DFT results

B2 RhAl
functional: SCAN
avg. Fermi velocity v_F: 5.395 10⁵ m/s

Hf8CN3 in C222, at 4 GPa
functional: DFT (PBE)
average DOS within approximately ±0.4 eV of the Fermi level: 0.392 states/eV per atom

GeBi3SbS7 in P3m1
functional: rVV10
remark: without LO-TO splitting
highest-frequency Γ mode without LO–TO splitting: 259 1/cm

ordered Ga0.8Al0.2As in Imm2, No. 44, -2.25% [100] uniaxial strain, lateral dimensions fixed
functional: PBE+D3
electron band mass: 0.05 mₑ

cubic CsPbBr3 in Pm-3m, -2.4% uniaxial strain along [110]
functional: CHGNet 0.3.0 (machine-learned potential)
strain energy per atom: 0.409 meV atom⁻¹
axial stress under uniaxial loading (tensile positive): -0.108 GPa

rock-salt SnTe
functional: rev-vdW-DF2
Poisson's ratio from the Hill-averaged bulk and shear moduli: 0.224
longitudinal sound velocity v_l (polycrystalline): 3.531 km s⁻¹
transverse acoustic velocity v_T in polycrystalline form: 2.106 km s⁻¹
Debye temperature Θ_D from the average sound velocity: 214.7 K
expt.: Poisson's ratio = 0.267 (isotropic average of measured elastic constants), longitudinal speed of sound = 3005 m/s, transverse speed of sound = 1838 m/s, Debye temperature = 150 K (rock salt, 300 K)

RuRh in P3m1, No. 156
functional: DFT (PBE)
remark: doubtful: it includes the strain energy of another functional's geometry
heat of formation: 0.0 eV atom⁻¹

BiNbC2 in P63mc, No. 186
functional: DFT-LDA
hole effective mass (harmonic mean over directions): 0.367 mₑ